First-principles data

When the point defect Ga(Al)× in InGa₂AlO₆ [R3] (40-atom host supercell) is calculated with HSE06@PBE, the calculated widest gap near the Fermi level is 3.931 eV and the calculated gap between filled and empty levels is 3.931 eV.
We ran DFT-HSE06 on Ga₃Al₃As₅Sb [P3m1] and found that its calculated widest gap near the Fermi level is 0.479 eV and its calculated gap between filled and empty levels is 0.479 eV.
When the point defect V(Ga)× (site 1 of 4) in ScGa₄Al₃N₈ [Pm] (32-atom host supercell) is calculated with PBE0 (remark: doubtful: the cell, or its vacuum, may be too small for this result), the calculated widest gap near the Fermi level is 2.852 eV, the calculated gap between filled and empty levels is 2.852 eV, the net spin moment of the cell is 1 μB and the largest spin moment on one atom is 0.584 μB.
When undoped Cu2ZnGeS4 (stannite, I-42m) is measured, the band gap is 2.25 eV (300 K, direct). We ran PW91 on the point defect V(Zn)× in stannite-type Cu₂ZnGeS₄ (32-atom host supercell) (remark: doubtful: the moment doesn't fit the electron count, so bands are partly filled on this k-mesh) and found that its calculated widest gap near the Fermi level is 0.603 eV and its calculated gap between filled and empty levels is 0.000 eV.
We ran rVV10 on the point defect Te(S) (site 3 of 3) in Ga₈Se₅S₃ [P3m1] (1 of 9 replaced) and found that its calculated widest gap near the Fermi level is 0.442 eV and its calculated gap between filled and empty levels is 0.442 eV.
We ran HSE06@PBE on InAl3O6 [R3] and found that its calculated widest gap near the Fermi level is 5.456 eV and its calculated gap between filled and empty levels is 5.456 eV.
When the point defect Mg(Zn)× in Mg₃ZnO₄ [R-3m] (32-atom host supercell) is calculated with HSE06+D3(BJ), the calculated widest gap near the Fermi level is 5.074 eV and the calculated gap between filled and empty levels is 5.074 eV.
Measurements on Cd0.5Zn0.5S0.5Se0.5 (wurtzite, P63mc) find a band gap of 2.43 eV (film, 300 K, optical transmission). We ran DFT-PBE on the point defect Zn(Cd)× in CdZnSSe [Pmm2] (+0.75% biaxial strain in the (100) plane ({100} in the parent tetragonal cell), 32-atom supercell) and found that its calculated widest gap near the Fermi level is 0.957 eV and its calculated gap between filled and empty levels is 0.957 eV.
When S substituting for Sb (next to 4 Al) in InAl2Sb2As [P3m1] (1 in 8) is calculated with DFT-HSE06, the calculated widest gap near the Fermi level is 0.911 eV and the calculated gap between filled and empty levels is 0.000 eV.
Experimentally, Ga2PAs (alloy, F-43m) has a band gap of 2.0 eV (300 K). When CuAu-ordered Ga2PAs [P-4m2] is calculated with HSE06@PBE, the calculated widest gap near the Fermi level is 1.849 eV and the calculated gap between filled and empty levels is 1.849 eV.
As measured, undoped AlP (F-43m) has a band gap of 2.5 eV. When the point defect V(P)× in zinc-blende AlP [F-43m] (54-atom host supercell) is calculated with DFT-r2SCAN (remark: doubtful: the moment doesn't fit the electron count, so bands are partly filled on this k-mesh), the calculated widest gap near the Fermi level is 1.359 eV and the calculated gap between filled and empty levels is 0.000 eV.
When InAl6P7 [Cm] is calculated with DFT-r2SCAN, the calculated widest gap near the Fermi level is 1.335 eV and the calculated gap between filled and empty levels is 1.335 eV.
Measurements on WMoS2Se2 (alloy, P63/mmc) find an optical gap of 1.74 eV (nanostructure, UV-Vis absorbance). When the point defect Sb(Se) (next to 3 W) in WMoS₂Se₂ [P3m1] (1 of 8 replaced) is calculated with PBE+D3(BJ) (remark: doubtful: the moment doesn't fit the electron count, so bands are partly filled on this k-mesh), the calculated widest gap near the Fermi level is 0.455 eV and the calculated gap between filled and empty levels is 0.000 eV.
We ran r2SCAN0 on the point defect Al(In)× (site 3 of 3) in In₃Al₂AsSb₄ [Cm] (30-atom host supercell) and found that its calculated widest gap near the Fermi level is 1.828 eV and its calculated gap between filled and empty levels is 1.828 eV.
We ran rev-vdW-DF2 on Mo₂SSeTe₂ [P3m1] and found that its calculated widest gap near the Fermi level is 0.477 eV and its calculated gap between filled and empty levels is 0.477 eV.
We ran DFT-HSE06 on a 2D form of GeSSe and found that its calculated widest gap near the Fermi level is 0.777 eV and its calculated gap between filled and empty levels is 0.777 eV.